First-principles data

FeIrPt6 (I4/mmm) / r2SCAN meta-GGA / unit cell dimension a 3.884 angstrom / lattice parameter c 15.78 angstrom / crystallographic density Dx 19.79 g/cm^3 / mean nearest-neighbour distance 2.712 angstrom
MgAl2GeN4 (I-42m) / HSE06+BSE / refractive index n at 589 nm with electron-hole interaction 2.259
B2PAs (R3m), under biaxial strain of +2.4% in the (10-10) plane, other dimensions fixed / GLLB-SC / me* 0.31 m0
YLu2Au3 (P4/mmm) / PET-OMAD-S (machine-learned potential) (remark: without LO-TO splitting) / highest optical phonon frequency at Γ 148 cm⁻¹
PrAgAl3 (I4mm), ε_biax = -0.75% in the (100) plane / GGA-PBEsol / density of states N(E) averaged over approximately EF ± 0.2 eV 1.782 states/eV per atom / spin polarisation of the electronic states near the Fermi level 82.11 % / largest single-site spin moment (m_max) 2.083 μ_B / strain energy per atom 1.064 meV per atom / ⟨σ∥⟩ (tension positive) -1.104 GPa
Pd2ZrPb3 (Fmm2) / r2SCAN meta-GGA / density of states N(E) averaged over approximately EF ± 0.2 eV 0.530 states/eV per atom / Hill shear modulus 21.34 GPa / modulus of elasticity (Hill average) 59.16 GPa / Voigt-Reuss-Hill Poisson ratio ν_VRH 0.386 / polycrystalline P-wave velocity 3.175 km/s / isotropic aggregate VS 1.366 km/s
Mg7CdO8 (R-3m), in the Mg7ZnO8 lattice / GGA-PBEsol / hole effective mass (harmonic mean over directions) 1.453 m0
MnAu2Ag6 (P-1), +2% axial strain along [100] at fixed cross-section / SevenNet-l3i5 (machine-learned potential) / strain energy per atom 2.616 meV per atom / uniaxial stress (tension positive) 2.322 GPa
ZnN6 (C2), ε_biax = -3% in the (001) plane / HSE06 hybrid DFT / calculated smallest direct gap 4.974 eV / hole effective mass (harmonic mean over directions) 1.607 m0 / strain energy per atom 4.524 meV per atom / ⟨σ∥⟩ (tension positive) -1.389 GPa
K2Mn2STeSe (Cm) / HSE06 hybrid DFT / net magnetic moment μ 1.43 Bohr magnetons per atom
HfCoGe (Pnma) / r2SCAN meta-GGA (remark: doubtful: the average over energy may be far from the value at the Fermi level itself, and can even change the other way) / density of states N(E) averaged over approximately EF ± 0.4 eV 0.655 states/eV per atom
SnZnSe2, freestanding sheet, in-plane εxx = εyy = +3.6% / r2SCAN meta-GGA / mean nearest-neighbour distance 2.598 angstrom / vertical distance between the top and bottom atoms 4.696 angstrom / shortest Se–neighbor distance in the first coordination shell 2.429 angstrom / longest Se bond length in the first coordination shell 2.768 angstrom
PtCoNi4 (Pmmm) / SCAN+rVV10 / calculated band gap 0.00 eV
Fe4Ni2ZnGa (P-4m2) / GGA-PBEsol / heat of formation -0.11 eV per atom
Mn2FeCoC4 (I-4) / DFT-LDA / net magnetic moment μ 0.12 Bohr magnetons per atom
CsDyO2 (R-3m) / GGA-PBEsol / calculated band gap 0.00 eV
In3Ga5Sb5As3 (Pmm2) / r2SCAN meta-GGA / longest Ga bond length in the first coordination shell 2.655 angstrom
ditin trisulfide (C2/m) / r2SCAN meta-GGA / crystallographic density Dx 4.506 g/cm^3 / mean nearest-neighbour distance 2.657 angstrom / unit cell dimension a 6.570 angstrom / b-axis lattice constant 11.52 angstrom / lattice parameter c 6.863 angstrom / lattice parameter β (conventional cell) 108.7 deg; vs experiment: Sn2S3 (ottemannite, Pnma): density 4.87 g/cm³ (synthetic)
Pb4GeSi7 (P3m1), pressure: 4 GPa / HSE06 hybrid DFT / calculated band gap 0.00 eV
Al3GaN4 (Pm-3m) / GGA-PBEsol / calculated smallest direct gap 1.961 eV; vs experiment: Al3GaN4 (alloy, P63mc): band gap 5.2 eV (film, doped, 295 K, photoluminescence)
Sc4Mn2Fe2Si3Ge (Pm), ε_biax = -1.5% in the (010) plane / GGA-PBEsol / atomic volume 14.8 Å³/atom
AgInTeSe (P1), P1-ordered, unlike-pair fraction 58% / optPBE-vdW / calculated band gap 0.00 eV
Mg6BiSbN (F-43m), ε_biax = +3% in the (001) plane / LAK / density of states N(E) averaged over approximately EF ± 0.2 eV 0.335 states/eV per atom
Fe2CoNi5 (Pmmm), -1.2% strain applied along the [001] axis / GGA-PBEsol / net magnetic moment μ 1.27 Bohr magnetons per atom
MgCrRh2 (P4/mmm) / GGA-PBEsol / elastic tensor component C12 118.6 GPa / elastic tensor component C13 147.3 GPa / elastic tensor component C33 165.8 GPa / elastic tensor component C44 110.1 GPa / largest single-site spin moment (m_max) 1.989 μ_B / Voigt-Reuss-Hill Poisson ratio ν_VRH 0.325
ZrCu2Sn (P6_3/mmc), ε_biax = -3.6% in the (0001) plane / r2SCAN meta-GGA / unit cell dimension a 4.142 angstrom / lattice parameter c 8.734 angstrom / crystallographic density Dx 8.626 g/cm^3 / mean nearest-neighbour distance 2.578 angstrom / shortest Cu–neighbor distance in the first coordination shell 2.523 angstrom / longest Cu bond length in the first coordination shell 3.106 angstrom
Pt3RuNi4 (Pmm2) / r2SCAN meta-GGA (remark: doubtful) / lowest zone-center optical phonon frequency (negative if imaginary) 57.04 cm⁻¹
Mo4Te7Se (Cm), -2.4% biaxial strain in the (100) plane / rev-vdW-DF2 (remark: doubtful) / hole effective mass (harmonic mean over directions) 0.868 m0
blue gold (AuIn2) / GGA-PBEsol / atomic volume 23.4 Å³/atom; vs experiment: volume 22.91 Å³/atom (diffraction)
AGS (Amm2) / HSE06 hybrid DFT / calculated band gap 0.00 eV; vs experiment: AgGaS2 (I-42d): band gap 2.62 eV (298 K)
B2 RuGa, ε_biax = +1.5% in the (001) plane / PET-OMAD-S (machine-learned potential) / strain energy per atom 5.190 meV per atom / ⟨σ∥⟩ (tension positive) 4.084 GPa
C10F8 (P2_1/c), pressure: 1 GPa / HSE06+D3 / calculated smallest direct gap 4.040 eV